| Formula | Symmetry | System | Theory | Theoretical electronic band gap [eV] | observed |
|---|---|---|---|---|---|
| ordered AlSb0.75As0.25 | No. 38 | -0.8% equibiaxial strain in (001) | DFT (PBE) | 0.42 | - |
| PbSnP2 | No. 160 | - | PBE+D3(BJ) | 0.47 | - |
| laurionite (HPbOCl) | - | - | HSE06@PBE | 4.33 | - |
| tin dioxide | No. 60 | keeping the TiO2 lattice | PBEsol0 | 5.00 | SnO2 (Pbcn): band gap 3.74 eV (film, optical transmission) |